Calculated properties

Formula; Space group; Case; measured; Theory; Remark; Result
tetragonal Sr₂Au₄AgSn₃; P4̄m2; neutral V_Au defect (site 1 of 3), simulation box of 30 atoms; -; r2SCAN; -; "mean outward relaxation of the nearest neighbours around the defect -0.073 Å; largest displacement magnitude among host-lattice atoms 0.156 Å"
tetragonal HfZrTiSiO₈; I4̄; -; -; r2SCAN; -; calculated VBM–CBM gap 3.56 eV
Zn2In3; P63/mmc; Cd substituting for In (10-fold site), 1 in 18; -; PBEsol; -; near-Fermi-level density of states (DOS, window half-width ≈ 0.4 eV) 0.367 states/eV per atom
Co3Al; Fm-3m; (110) surface, 5.9 Å film; -; PBEsol+DMFT; -; "largest long-lived d-shell local moment in the paramagnetic state 1.413 μB; largest instantaneous d-shell moment m_inst 1.786 μB; mass enhancement m*/m 3.540"
BaPb4Te2S3; Imm2; -; -; MS1; -; me* 0.22 mₑ
tetragonal ZrRhAl₅; P4/mmm; -; -; OFR2; -; near-Fermi-level density of states (DOS, window half-width ≈ 0.4 eV) 0.311 states/eV per atom
cubic Ca₆Sn₂NF; Fm3̄m; -; -; PET-MAD-S 1.6 (machine-learned potential); -; formation energy -1.45 eV/atom
Zn2Cd4S5Se; P1; -; -; PET-OMAD-S (machine-learned potential); -; "VRH shear modulus G 21.29 GPa; aggregate Young's modulus Y (VRH) 57.40 GPa; largest normal-mode wavenumber at the simulation cell's Brillouin-zone center 303.4 cm⁻¹; alloy formation enthalpy from the C222 parent compounds Zn₆S₅Se and Cd₆S₅Se 5.965 meV/atom; ν (Hill average) 0.348; longitudinal wave velocity of the polycrystalline aggregate 4.326 km s⁻¹"
monoclinic Au₃Ag₄In₂; C2/m; -; -; r2SCAN; -; formation energy -0.13 eV/atom
SrCuSb; P63/mmc; -; shear modulus = 35 GPa (polycrystal, 99% dense, 295 K, sing-around ultrasonics), Young's modulus = 85 GPa (polycrystal, 99% dense, 295 K, sing-around ultrasonics), longitudinal speed of sound = 4.237 km/s (polycrystal, 295 K, ultrasonic pulse), transverse speed of sound = 2.5 km/s (polycrystal, 295 K, ultrasonic pulse); PBEsol; -; "near-Fermi-level density of states (DOS, window half-width ≈ 0.4 eV) 0.256 states/eV per atom; VRH shear modulus G 36.59 GPa; aggregate Young's modulus Y (VRH) 89.67 GPa; ν (Hill average) 0.225; longitudinal wave velocity of the polycrystalline aggregate 4.147 km s⁻¹; polycrystalline transverse sound velocity 2.469 km s⁻¹"
orthorhombic ordered Hf₀.₅Ti₀.₅W₇; Cmmm; neutral V_W defect (site 5 of 6), simulation box of 32 atoms; -; r2SCAN+SOC; -; near-Fermi-level density of states (DOS, window half-width ≈ 0.4 eV) 0.561 states/eV per atom
monoclinic Co₃CuAl₄; P2/m; Ni_Cu defect, 1-in-4 replacement; -; r2SCAN; -; "lattice constant a 4.052 Å; cell length b 2.799 Å; unit-cell edge length c 8.419 Å; average distance from the dopant site to its 12 nearest neighbors 2.585 Å; ΔV_atom/V_atom -0.387 %"
tetragonal WMo₂Ga; P4₂/mmc; -; -; AM05; doubtful: it includes the strain energy of another functional's geometry; formation energy -0.13 eV/atom
Sr3Cu2Ga7; C2/m; -; -; PET-OMAD-S (machine-learned potential); without LO-TO splitting; maximum zone-center phonon frequency (no LO-TO splitting) 226 cm⁻¹
tetragonal Ga₅AlSn; P4/mmm; In_Sn defect, 1-in-4 replacement; -; HSE06; -; near-Fermi-level density of states (DOS, window half-width ≈ 0.4 eV) 0.337 states/eV per atom
TiNiCu₂; -; (001)-cut slab, ~10 Å slab cut parallel to {001} of the tetragonal parent structure, with Co occupying the outermost Cu sites; -; HSE06; -; calculated VBM–CBM gap 0.00 eV
Ir2O2F3; C2/c; (001) surface, 8.1 Å film; -; HSE06; doubtful: it includes the strain energy of another functional's geometry; surface energy per unit area 1.58 J m⁻²
orthorhombic MgHg₂Se₃; Imm2; (100) slab, 8.6 Å thin film; -; SevenNet-l3i5 (machine-learned potential); -; surface energy per unit area 0.22 J m⁻²
trigonal B₃P₂As; P3m1; neutral V_As defect, 24-atom cell, chemical potentials of the pure elements; -; N12; doubtful: the cell, or its vacuum, may be too small for this result; E_f 4.25 eV
monoclinic MgZnGeSiO₆; Cc; -; -; MACE-MPA-0+D3(BJ) (machine-learned potential); -; formation energy -2.40 eV/atom
Co2NiAl; R3m; (11-20) surface, 5.1 Å film; -; MEAM (force field); -; surface energy per unit area 1.72 J m⁻²
Ba2CrNbO6; Fm-3m; Zn substituting for Cr, 1 in 4; -; r2SCAN+rVV10; not the ground state; "cell spin magnetic moment 8 μB; maximum local spin moment 2.317 μB"
rhombohedral YMn₃AlGa₃O₁₂; R3̄; -; -; HSE06; not the ground state; magnetization M 0.60 μB/atom
tetragonal MnRhAsO; P4/nmm; -; -; r2SCAN; -; "near-Fermi-level density of states (DOS, window half-width ≈ 0.4 eV) 0.226 states/eV per atom; maximum local spin moment 3.940 μB"